Calculated properties

NiAs-type NbS (space group P63/mmc), [1-100] axis strained uniaxially by +2% | MACE-MPA-0 (machine-learned potential) | volume 15.8 Å³/atom; vs experiment: unstrained NbS (P63/mmc): volume 15.42 Å³/atom (diffraction)
monoclinic Zr2CoSi2 (space group C2/m), [100] axis strained uniaxially by -3% | HSE06 | volume 15.5 Å³/atom
triclinic Na3LiH4S4 (space group P1) | PBEsol | energy of formation -0.72 eV/atom
ScAu4 (space group I4/m) | SG4 | volume 17.2 Å³/atom